Crystal & Space group & Case & measured & Functional & Remark & ω$_{max}$(Γ) [cm⁻¹] \\
\hline
Li4AsI & I4/mmm & - & - & PET-OMAD-S (machine-learned potential) & without LO-TO splitting & 339 \\
MgCuTe2 & P3m1 & - & - & PET-OMat-S (machine-learned potential) & without LO-TO splitting & 249 \\
Sn$_{3}$STe$_{2}$ & P$\bar{3}$m1, No. 164 & +2% strain along the [0001] axis, no transverse cell relaxation & - & SevenNet-0 (machine-learned potential) & without LO-TO splitting & 183 \\
fluorite-type CoSi$_{2}$ & - & -1.2% isotropic strain within the (001) plane & - & DFT (r2SCAN) & without LO-TO splitting & 357 \\
Ge$_{2}$Sc$_{2}$Te$_{5}$ & P$\bar{3}$m1, No. 164 & - & - & rev-vdW-DF2 & without LO-TO splitting & 245 \\
ordered Hf$_{0.25}$Ti$_{0.75}$S$_{2}$ & I$\bar{4}$2m, No. 121 & - & - & PET-OMat-S (machine-learned potential) & without LO-TO splitting & 401 \\
tetragonal perovskite BaTiO$_{3}$ & - & uniaxially strained by -0.5% along [001] & unstrained BaTiO3 (P4mm): highest zone-centre phonon = 515 cm⁻¹ (single crystal, Raman) & rigid-ion Morse (force field) & doubtful; without LO-TO splitting & 647 \\
HfNF & F-43m & - & - & DFT-PBE & without LO-TO splitting & 532 \\